When NiCuZn2 (I4/mmm) is calculated with r2SCAN, the average volume per atom is 12 Å³/atom. When HfReSi (P-62m) is calculated with r2SCAN, the average volume per atom is 16 Å³/atom. When Be2P2O7 (Pnma) is calculated with r2SCAN, the average volume per atom is 11 Å³/atom. When Cu25As2Se10 (P1) is calculated with PBEsol, the average volume per atom is 16 Å³/atom. When RbTaTeO6 (P2/c) is calculated with r2SCAN, the average volume per atom is 15 Å³/atom. We ran r2SCAN+rVV10 on TiSn2 (Fddd) and found that its average volume per atom is 21 Å³/atom. We ran r2SCAN+D4 on Ra5Hg3Sb (Cmcm) and found that its average volume per atom is 42 Å³/atom. When Ag2BeSnTe4 (I-42m) is calculated with r2SCAN+rVV10, the average volume per atom is 30 Å³/atom. When CmHf16V(CN2)9N18 (P3) is calculated with r2SCAN, the average volume per atom is 12 Å³/atom. We ran r2SCAN+rVV10 on Hg2SiTe4 (I-4) and found that its average volume per atom is 32 Å³/atom. When Rb7LiHf22Te48 (P1) is calculated with r2SCAN+rVV10, the average volume per atom is 34 Å³/atom. We ran r2SCAN on NiIr (I41/amd) and found that its average volume per atom is 12 Å³/atom. When Mn4AuB4 (Immm) is calculated with PBEsol, the average volume per atom is 9 Å³/atom. We ran r2SCAN+rVV10 on KLa3SnTe3 (P21/m) and found that its average volume per atom is 37 Å³/atom. We ran HSE06+D3 on NaSr2I5 (Pbam) and found that its average volume per atom is 35 Å³/atom. We ran r2SCAN+rVV10 on Na2PdPtIn (P3m1) and found that its average volume per atom is 21 Å³/atom. We ran r2SCAN on Sc5SiSb4 (Cmcm) and found that its average volume per atom is 24 Å³/atom. When MgGa14TcN16 (Cm) is calculated with r2SCAN, the average volume per atom is 12 Å³/atom. We ran r2SCAN on LiMgCdGaO4 (Pc) and found that its average volume per atom is 12 Å³/atom. We ran r2SCAN on Ca2AgO2Cl (R-3m) and found that its average volume per atom is 19 Å³/atom. When KPt2Hg4 (P4/mmm) is calculated with r2SCAN, the average volume per atom is 25 Å³/atom. We ran r2SCAN on CoAlF6 (Fm-3m) and found that its average volume per atom is 13 Å³/atom. When TlCu2VO5 (P4mm) is calculated with r2SCAN+U+rVV10, the average volume per atom is 14 Å³/atom. When V4CoNi3Cu4 (Pm) is calculated with r2SCAN, the average volume per atom is 12 Å³/atom. When Be2Co4Al2O11 (C2/c) is calculated with PBEsol, the average volume per atom is 8 Å³/atom. When Cs4CaIn2As4 (Pccm) is calculated with r2SCAN, the average volume per atom is 39 Å³/atom. When Os3IrAlSi3 (R-3m) is calculated with r2SCAN, the average volume per atom is 13 Å³/atom. When BaLaHf2N4 (P4/nmm) is calculated with r2SCAN, the average volume per atom is 17 Å³/atom. We ran r2SCAN+U on CsBiWO6 (Imma) and found that its average volume per atom is 16 Å³/atom. When Ti7TeO16 (P1) is calculated with r2SCAN, the average volume per atom is 12 Å³/atom. When BiSc2SbO8 (P2/c) is calculated with r2SCAN+rVV10, the average volume per atom is 12 Å³/atom. When Ni2In3 (P-3m1) is calculated with r2SCAN, the average volume per atom is 18 Å³/atom. In experiments on it, the volume is 17.65 Å³/atom (diffraction).